Computed values

According to PBE, Heusler-type Mn3Si (remark: doubtful) has a net magnetization of 0.27 μB/atom.
According to PBEsol, FeNi in P4/mmm, #123 has a net magnetization of 1.46 μB/atom. When Fe0.5Ni0.5 (alloy, Fm-3m) is measured, the saturation moment per atom is 1.69 μB (experimental value quoted from Swartzendruber et al.).
At the PBEsol level, Al3CuCoRu in Amm2, #38 shows a net magnetization of 0.07 μB/atom.
At the r2SCAN+rVV10 level, a sheet of Ni2Cl3Br in C2/m (1 layer) shows a net magnetization of 0.67 μB/atom.
According to r²SCAN, the FeCo (001) surface in P2/c, #13 (5.7 Å slab) has a net magnetization of 2.40 μB/atom.
According to r²SCAN, VNbO4 in I4_1md, #109 has a net magnetization of 0.33 μB/atom.
According to PBEsol, a (111) film of PtFe3 (about 8 Å thick, with Pd for the outermost Pt) has a net magnetization of 2.13 μB/atom.
At the r²SCAN level, the (010) surface of CrTiHfN3 in Imm2 (4.3 Å film) shows a net magnetization of 0.52 μB/atom.
At the PBE level, Mo2TiHfO8 in P2, #3 shows a net magnetization of 0.32 μB/atom.
According to LDA, the CrGeTe2 (001) surface in Pnnm, #58 (8.1 Å slab) has a net magnetization of 1.00 μB/atom.
According to WC, the CrTiO4 (100) surface in Pmn2_1, #31 (5.8 Å slab) has a net magnetization of 0.33 μB/atom.
According to AM05, the NiCoFe2 (110) surface in P4/mmm, #123 (6.2 Å slab) has a net magnetization of 2.04 μB/atom.
According to PBEsol, the (11-20) surface of VNbN2 in P-6m2 (8.5 Å film) has a net magnetization of 0.15 μB/atom.
At the revPBE level, Pr in Fm-3m, #225 shows a net magnetization of 1.87 μB/atom.
According to PBEsol, the L12 FePd3 (111) surface (6.6 Å slab) has a net magnetization of 1.04 μB/atom.
According to PBEsol, NdLaO3 in P3m1, #156 has a net magnetization of 0.60 μB/atom.
At the r²SCAN level, a (001) thin film of PtCo (~9 Å thick ({311} of the parent cubic lattice), outermost Pt replaced by Ir) shows a net magnetization of 1.41 μB/atom.
At the r²SCAN level, the PdCo3 (100) surface in Imm2, #44 (6.4 Å slab) shows a net magnetization of 1.53 μB/atom.
At the PBE level, the (001) surface of LiErO2 in I41/amd (7.8 Å film) shows a net magnetization of 0.75 μB/atom.
According to LDA, ThCr2Si2-type Co2BaAs2 in I4/mmm, #139 has a net magnetization of 0.16 μB/atom.
At the PBEsol level, CoZnTe2 in R3m shows a net magnetization of 0.39 μB/atom.
At the PBEsol level, B2 FeRh in Pm-3m shows a net magnetization of 2.09 μB/atom. Measurements on it find a saturation moment per atom of 1.85 μB (CsCl-type, polycrystal, 52.0 at.% Rh; high-temperature ferromagnetic phase, extrapolated to 0 K, magnetization).
According to WC, a (110) film of FePt (about 8 Å thick, with Mo for the outermost Fe) (remark: doubtful) has a net magnetization of 0.45 μB/atom.
According to LDA, the TiKPBr (11-20) surface in R3m, #160 (7.5 Å slab) (remark: doubtful: the cells may differ in a second way, such as a distortion that only some of them made, so their differences needn't come from the stated change) has a net magnetization of 0.00 μB/atom.